{"formula": "hcp Ta", "sg": "P63/mmc", "xc": "DFT (PBE)", "DOS within ~0.2 eV of E_F [states/eV per atom]": 1.302, "average Fermi velocity [10⁵ m/s]": 4.617, "energy relative to the P42/mnm phase [meV/atom]": 278.0}
{"formula": "h-BN", "case": "+3% [11̄00] uniaxial strain", "xc": "r2SCAN+rVV10", "average volume per atom [Å³ per atom]": 9.1, "expt.": "unstrained BN (P63/mmc): volume 9.04 Å³/atom (diffraction)"}
{"formula": "orthorhombic NiCo₄Si₁₀", "sg": "Immm", "case": "8 GPa", "xc": "DFT (PBEsol)", "average volume per atom [Å³ per atom]": 12.1}
{"formula": "SnPt2Te6", "sg": "P-3m1", "case": "-0.8% uniaxial strain along [0001]", "xc": "PBE+D3(BJ)", "lattice parameter a [Å]": 4.096, "c [Å]": 16.04, "ρ [g cm⁻³]": 9.079, "⟨d_NN⟩ [Å]": 2.804, "minimum first-shell distance around Te [Å]": 2.705, "longest Te–neighbour distance in the first coordination sphere [Å]": 3.330}
{"formula": "cubic ordered CdSe₀.₇₅S₀.₂₅", "sg": "P4̄3m", "xc": "Stillinger-Weber (force field)", "frequency of the lowest Γ-point optical mode (negative values denote imaginary frequencies) [cm-1]": 105.8}
{"formula": "orthorhombic ordered InP₀.₄As₀.₆", "sg": "Imm2", "case": "(010) plane strained biaxially by +0.75%", "xc": "HSE06 hybrid DFT", "calculated VBM–CBM gap [eV]": 0.65, "expt.": "InP0.4As0.6 (alloy, F-43m): band gap 0.79 eV (film, 77 K, photoluminescence)"}
{"formula": "Zr2Co2In", "sg": "P4/mbm", "xc": "BLYP", "DOS within ~0.2 eV of E_F [states/eV per atom]": 0.925}
{"formula": "trigonal NiCoGe", "sg": "P3m1", "xc": "vdW-DF", "DOS within ~0.2 eV of E_F [states/eV per atom]": 0.777, "spin polarisation near the Fermi level [%]": -12.03, "maximum spin magnetic moment on a single atom [μB]": 0.188}
{"formula": "trigonal Pt₂O", "sg": "P3̄m1", "xc": "DFT (PBE)", "remark": "doubtful", "DOS within ~0.2 eV of E_F [states/eV per atom]": 0.295, "ħω_p (directional average) [eV]": 1.786, "in-plane Drude plasma frequency [eV]": 1.955}
{"formula": "cubic TaPb₂BiO₆", "sg": "Fm3̄m", "xc": "DFT (PBEsol)", "conduction-band effective mass [m₀]": 0.32}
{"formula": "Ga6AlN7", "sg": "C2/m", "xc": "SevenNet-0 (machine-learned potential)", "average volume per atom [Å³ per atom]": 9.5}
{"formula": "trigonal ordered MoS₀.₅Se₁.₅", "sg": "P3̄m1", "case": "P3̄m1 chemical order, 5% hetero-pairs", "xc": "GFN1-xTB (tight binding)", "remark": "doubtful: it relaxed to a cell whose proportions differ from the given one's by over 8%", "average volume per atom [Å³ per atom]": 19.7}